First-principles data

| compound | space group | case | functional | remark | result | lab value |
|---|---|---|---|---|---|---|
| Ni12AlBi3 | P4/mmm | - | DFT (PBEsol) | - | lowest zone-center optical phonon frequency (negative if imaginary) 55.81 cm⁻¹ | - |
| CoPtPdSi3 | P4mm | at 15 GPa | DFT (r2SCAN) | - | cell length a 2.827 Å; unit cell dimension c 9.056 Å; ρ$_{calc}$ 10.20 g/cm³; mean nearest-neighbor separation 2.467 Å; smallest first-neighbour distance of cobalt 2.353 Å; longest Co bond length in the first coordination shell 2.363 Å | - |
| rhombohedral MgGe$_2$ | R$\bar{3}$m | - | DFT (PBEsol) | - | cell length a 3.909 Å; unit cell dimension c 14.03 Å; ρ$_{calc}$ 4.551 g/cm³; mean nearest-neighbor separation 2.648 Å | - |
| LiMn3C | Pm-3m | - | DFT-LDA | - | net magnetization 1.16 μ_B/atom | - |
| tetragonal SnS (tin monosulfide) | P4/nmm | initial symmetry P4/nmm | r2SCAN+rVV10 | doubtful: the k-points may have missed a band edge, or a crossing of bands | computed bandgap energy 0.41 eV | SnS (Pnma): band gap = 1.01 eV (powder, diffuse reflectance spectroscopy) |
| Ga2Te3 | Fmm2 | - | rev-vdW-DF2 | - | enthalpy of formation -0.15 eV per atom | Ga2Te3 (α, F-43m): formation enthalpy = -239 kJ/mol |
| orthorhombic ZnCdHgSe$_3$ | Imm2 | - | DFT (PBEsol) | - | bulk modulus B$_0$ 56 GPa | - |
| hexagonal TiGdO$_3$ | P6$_3$/mmc | - | DFT (PBEsol) | - | optical reflectivity at a wavelength of 589 nm 8.276 %; refractive index n (λ = 589 nm) 1.003; optical constant k at λ = 589 nm 0.602; refractive index n (λ = 193 nm) 2.301; optical constant k at λ = 193 nm 1.200 | - |